Within PBEsol, orthorhombic Al8P5As3 [Amm2, #38] (Amm2 order with 38% unlike pairs) is found to have a V/N of 21.4 Å3/atom.

tetragonal MgPdAu6 [I4/mmm, #139] (-0.8% biaxial strain in the (001) plane) was studied in r2SCAN, where its V/N equals 17.0 Å3/atom.

Within MACE-MPA-0 (machine-learned potential), trigonal PbGe14Si [P3m1, #156] (at 1 GPa) is found to have a V/N of 23.9 Å3/atom.

Within PBEsol, Pd6AuCu [P4/mmm] (-2.4% uniaxial strain along [001]) is found to have a V/N of 14.4 Å3/atom.

Within r2SCAN+D3(BJ), VPtSe2Te2 [Cm] (spins parallel) is found to have a V/N of 23.3 Å3/atom.

Within PBEsol, monoclinic BaTiS4 [C2/c, #15] (+2% biaxial strain in the (100) plane) is found to have a V/N of 27.4 Å3/atom.

Y2Mn3CoGe4 [P-4m2] was studied in r2SCAN, where its V/N equals 17.6 Å3/atom.

Within SevenNet-0+D3(BJ) (machine-learned potential), brownmillerite Ba2In2O5 (+1% uniaxial strain along [010]) is found to have a V/N of 17.4 Å3/atom. Measurements on unstrained Ba2In2O5 (Ima2) find a volume of 16.97 Å³/atom (diffraction).

Within SevenNet-0 (machine-learned potential), tetragonal CrMnPt6 [P4/mmm, #123] is found to have a V/N of 15.3 Å3/atom.

LuScH2ClI3 [P3m1] was studied in HSE06+D3, where its V/N equals 23.4 Å3/atom.

Within HSE06, monoclinic PdCo2Pt5Ni2 [P2/m, #10] (+2% uniaxial strain along [100]) is found to have a V/N of 14.3 Å3/atom.

Within r2SCAN+D3(BJ), rhombohedral Ag6AsPS6 [R3, #146] (at 1 GPa) is found to have a V/N of 20.0 Å3/atom.

tetragonal Ag2ZnO4 [I41/a, #88] was studied in PBEsol, where its V/N equals 11.4 Å3/atom.

Within mBEEF, SnGeS2 [R-3m] is found to have a V/N of 22.0 Å3/atom.

SrPbTeO6 [P312] was studied in r2SCAN, where its V/N equals 15.3 Å3/atom.

thiospinel NiRh2S4 was studied in r2SCAN, where its V/N equals 16.2 Å3/atom.